Simulation summary

Ni3Pd2Fe3Mn2 in P4/mmm, #123 by HISS => magnetic moment per atom 2.05 μ_B/atom
IrCr3N in Pm-3m, #221 by LDA (VWN) => magnetic moment per atom 0.00 μ_B/atom
Al2CoIr2VTi2 in P-4m2, #115, P-4m2 order with 100% unlike pairs by GGA-PBEsol => magnetic moment per atom 0.41 μ_B/atom
FeBiO3 in R3m, #160 by LDA => magnetic moment per atom 0.77 μ_B/atom; vs expt.: FeBiO3 (perovskite): saturation moment per atom 0.01 μB (in a saturating field, 5 K, weak ferromagnetism of canted antiferromagnet, epitaxial film, SQUID magnetometry)
D022 VPt3 in I4/mmm by WC => magnetic moment per atom 0.12 μ_B/atom; vs expt.: saturation moment per atom 0.025 μB (4.2 K, high-field magnetization to 150 kOe)
BiGd2O2 in I4/mmm, #139, +2% biaxial strain in the (001) plane by LDA (VWN) => magnetic moment per atom 2.79 μ_B/atom
Na2IrF6 in P-31m, +1% biaxial strain in the (0001) plane by LDA => magnetic moment per atom 0.11 μ_B/atom
ZnIr2Fe in R-3m, #166, spins parallel by AM05 => magnetic moment per atom 0.72 μ_B/atom
Mo2VTiO6 in R3, #146, -1% uniaxial strain along [0001] by GGA-PBEsol (remark: doubtful) => magnetic moment per atom 0.09 μ_B/atom
MnFe4Pt3Co4 in Pmmm by r²SCAN => magnetic moment per atom 2.03 μ_B/atom
PtUGe in P-62m, #189 by HSE => magnetic moment per atom 0.78 μ_B/atom
Cr2La3N6 in I4/mmm, #139, spins alternating (100) planes by AM05 => magnetic moment per atom 0.00 μ_B/atom
Ni2Pt2Fe3Mn3 in P4mm, #99, at 3 GPa by GGA-PBEsol => magnetic moment per atom 1.77 μ_B/atom
Co3PdNi4 in C2/m, +2% biaxial strain in the (100) plane by r²SCAN => magnetic moment per atom 1.10 μ_B/atom
LiEuBi in P63/mmc, on the lattice of LiBaBi by LDA (VWN) => magnetic moment per atom 2.33 μ_B/atom
MnBaO2 in P3121, #152 by GGA-PBEsol => magnetic moment per atom 1.23 μ_B/atom
BiMnO3 in Pm-3m, #221 by GGA-PBEsol => magnetic moment per atom 0.75 μ_B/atom; vs expt.: BiMnO3 (phase not stated): saturation moment per atom 0.72 μB (bulk, low temperature, per perovskite unit cell)
IrLaSbO6 in P312, #149 by GGA-PBEsol => magnetic moment per atom 0.11 μ_B/atom
Mo2InGaO8 in Imm2, at 7.5 GPa by MN15-L => magnetic moment per atom 0.17 μ_B/atom
GaIr3 in Fm-3m, #225 by r²SCAN => magnetic moment per atom 0.44 μ_B/atom
PdCo2GeSi2 in P4/mmm, #123, at 12 GPa by LAK => magnetic moment per atom 0.27 μ_B/atom
RuSr2LiO6 in I4/m, #87 by r²SCAN => magnetic moment per atom 0.10 μ_B/atom
RuFe2ZnC in P4/mmm, at 10 GPa by TM => magnetic moment per atom 0.78 μ_B/atom
V2MnS6 in C2/m, #12 by optB88-vdW => magnetic moment per atom 0.09 μ_B/atom
HfNbMoS6 in R3 by r2SCAN+rVV10 (remark: not the ground state) => magnetic moment per atom 0.31 μ_B/atom
CoRuSi in P4/nmm, #129, +3% biaxial strain in the (001) plane by r2SCAN-L => magnetic moment per atom 0.39 μ_B/atom
NpAsS in P4/nmm, #129 by GGA-PBEsol => magnetic moment per atom 1.19 μ_B/atom
Pd4Co3Sn2 in C2/m by TASK => magnetic moment per atom 0.66 μ_B/atom
Eu2STe in P4/mmm, #123, +3% uniaxial strain along [100], other dimensions held by GGA-PBEsol => magnetic moment per atom 3.48 μ_B/atom
Fe in Fm-3m, spins up-up-down-down by MS-B86bl => magnetic moment per atom 0.00 μ_B/atom; vs expt.: Fe (Im-3m): saturation moment per atom 2.22 μB (bulk)
Ga2Au4FeMn in P4/mmm, #123, on the lattice of MnFePt4Ga2 by GGA-PBEsol => magnetic moment per atom 0.79 μ_B/atom
MoVTe4 in P-3m1, +1% biaxial strain in the (0001) plane by SCAN+rVV10 => magnetic moment per atom 0.17 μ_B/atom